{"formula": "ordered W0.5Mo0.5", "sg": "R-3m, rhombohedral", "case": "P = 6 GPa", "xc": "SevenNet-l3i5 (machine-learned potential)", "remark": "doubtful: it relaxed to a cell whose proportions differ from the given one's by over 8%; without LO-TO splitting", "highest optical phonon frequency at Γ [cm⁻¹]": 179}
{"formula": "TiSnAs2Se2", "sg": "Imm2, orthorhombic", "xc": "MACE-MPA-0 (machine-learned potential)", "E_f [eV per atom]": -0.43}
{"formula": "HfZrTi2O8", "sg": "C222, orthorhombic", "case": "(100) biaxial strain, ε∥ = +2%, ε⊥ = 0", "xc": "vdW-DF", "energy relative to the unstrained structure [meV/atom]": 11.40, "⟨σ∥⟩ (tension positive) [GPa]": 6.482}
{"formula": "ordered In0.5Ga0.5S", "case": "ultrathin sheet", "xc": "GGA-PBE", "mean nearest-neighbour distance [angstrom]": 2.460, "thickness between the outermost atoms [angstrom]": 4.941, "a [angstrom]": 3.769, "mean distance d_avg of the 3 nearest atoms from the S site [angstrom]": 2.460}
{"formula": "8H-ZnS", "sg": "P63mc", "case": "+0.5% biaxial strain in the (10-10) plane", "xc": "GGA-PBEsol", "volume [Å³ per atom]": 19.3, "experimental value": "unstrained ZnS (8-layer polytype, P63mc): volume = 19.71 Å³/atom (diffraction)"}
{"formula": "HgZnSTe", "sg": "Pmm2, orthorhombic", "case": "(001) biaxial strain, ε = +1.6%", "xc": "GGA-PBE", "volume [Å³ per atom]": 28.3}
{"formula": "Ge2Au2Te5", "sg": "P3m1, trigonal", "case": "P3m1 configuration, 14% heteroatomic pairs", "xc": "GGA-PBEsol", "density [g cm⁻³]": 8.607, "mean nearest-neighbour distance [angstrom]": 2.805, "a [angstrom]": 4.101, "c-axis lattice parameter [angstrom]": 31.18}
{"formula": "RbP2BiSe6", "sg": "P21, monoclinic", "case": "at the lattice parameters of KP2BiSe6", "xc": "GGA-PBE", "mean nearest-neighbour distance [angstrom]": 2.395, "mean distance d_avg of the 8 nearest atoms from the Rb site [angstrom]": 3.621}
{"formula": "TiTaN2", "sg": "P-6m2, hexagonal", "xc": "MACE-MPA-0 (machine-learned potential)", "lowest ω_opt(Γ) (< 0 if imaginary) [cm⁻¹]": 184.0}
{"formula": "Hf2PtS5Se", "case": "ultrathin sheet, uniaxially strained in-plane by -1%, normal to a shortest lattice vector", "xc": "GGA-PBE", "computed VBM–CBM gap [eV]": 1.14}
{"formula": "PbGeTi2O6", "sg": "P4/mmm", "xc": "GGA-PBEsol", "hole eff. mass (directional harmonic avg.) [m₀]": 0.418}
{"formula": "NbAl5", "sg": "P6322, hexagonal", "case": "+1.6% [0001] uniaxial strain", "xc": "PET-MAD-S 1.6 (machine-learned potential)", "lowest ω_opt(Γ) (< 0 if imaginary) [cm⁻¹]": 121.0}
{"formula": "Sc2InGaO6", "sg": "P-3m1, trigonal", "case": "(0001) biaxial strain, ε = -2%", "xc": "GGA-PBEsol", "static dielectric constant": 29.9}
{"formula": "SnSi5C6", "sg": "P3m1, trigonal", "xc": "PBE+D3", "E_f [eV per atom]": 0.04}
{"formula": "Cu4OS", "sg": "P-43m, cubic", "xc": "GGA-PBEsol", "remark": "doubtful", "static dielectric constant": 10.8}
{"formula": "ZrMoP2Cl2", "case": "sheet", "xc": "GGA-PBEsol", "remark": "doubtful", "vacuum work function [eV]": 5.20}
{"formula": "NiZnInAs", "sg": "P3m1, trigonal", "xc": "SevenNet-0 (machine-learned potential)", "remark": "without LO-TO splitting", "highest optical phonon frequency at Γ [cm⁻¹]": 257}
{"formula": "Cd2AsI", "sg": "P3m1, trigonal", "case": "strained +3% in shear between [0001] and [1-100]", "xc": "revPBE+D3", "energy relative to the unstrained structure [meV/atom]": 0.009, "τ [GPa]": -0.028}
{"formula": "Sc2BiSbSe4Te2", "case": "ultrathin sheet, strained +2% along both in-plane axes", "xc": "r²SCAN", "remark": "doubtful", "electron affinity [eV]": 3.41}
{"formula": "ReSSe", "sg": "P-6m2", "xc": "GGA-PBE", "remark": "doubtful: it includes the strain energy of another functional's geometry", "E_f [eV per atom]": -0.15}
{"formula": "beta-cristobalite SiO2", "sg": "I-42d", "case": "+0.5% biaxial strain in the (001) plane", "xc": "LDA", "computed direct band gap [eV]": 5.795, "experimental value": "unstrained SiO2 (P42/mnm): optical gap = 8.75 eV (single crystal, 290 K, optical absorption threshold)"}
{"formula": "cubic perovskite PbMoO3", "sg": "Pm-3m, cubic", "xc": "r²SCAN", "volume [Å³ per atom]": 12.8}
{"formula": "La4ZrSi2O12", "sg": "R-3, rhombohedral", "xc": "GGA-PBEsol", "computed direct band gap [eV]": 3.854}
{"formula": "β-Sn3N4", "sg": "P63/m, hexagonal", "case": "starting from the P63 structure", "xc": "GGA-PBEsol", "density [g cm⁻³]": 5.897, "mean nearest-neighbour distance [angstrom]": 2.030, "a [angstrom]": 8.831, "c-axis lattice parameter [angstrom]": 3.436, "shortest Sn nearest-neighbor distance [angstrom]": 2.025, "experimental value": "Sn3N4 (γ, spinel, Fd-3m): density = 7.42 g/cm³"}
{"formula": "α-CsCl", "xc": "PET-MAD-S 1.6 (machine-learned potential)", "volume [Å³ per atom]": 35.5, "experimental value": "volume = 34.84 Å³/atom (diffraction)"}
{"formula": "InGaO3", "sg": "R3m, rhombohedral", "case": "at the lattice parameters of InAlO3", "xc": "GGA-PBE", "mean nearest-neighbour distance [angstrom]": 1.920, "mean distance d_avg of the 6 nearest atoms from the Ga site [angstrom]": 1.899}
{"formula": "Ag2AuSn", "sg": "P3m1, trigonal", "case": "(0001) biaxial strain, ε∥ = +1.5%, ε⊥ = 0", "xc": "r²SCAN+D3(BJ)", "average Fermi velocity [10⁵ m/s]": 11.01}
{"formula": "Sr3Hf2PbO9", "sg": "P-3m1, trigonal", "xc": "revPBE", "volume [Å³ per atom]": 15.1}
{"formula": "skutterudite RhSb3", "xc": "r²SCAN", "computed VBM–CBM gap [eV]": 0.00}
{"formula": "AlB3N3P", "sg": "P3m1, trigonal", "xc": "PBE+D3(BJ)", "E_f [eV per atom]": -0.79}
{"formula": "K2TlFeF6", "sg": "Fm-3m, cubic", "xc": "PBE+U", "volume [Å³ per atom]": 19.2}
{"formula": "K2PdCl4", "sg": "P4/mmm, tetragonal", "case": "(001) biaxial strain, ε∥ = +1.5%, ε⊥ = 0", "xc": "r²SCAN", "remark": "without LO-TO splitting", "highest optical phonon frequency at Γ [cm⁻¹]": 320, "experimental value": "unstrained K2PdCl4 (P4/mmm): highest zone-centre phonon = 336 cm⁻¹ (vibrational spectroscopy)"}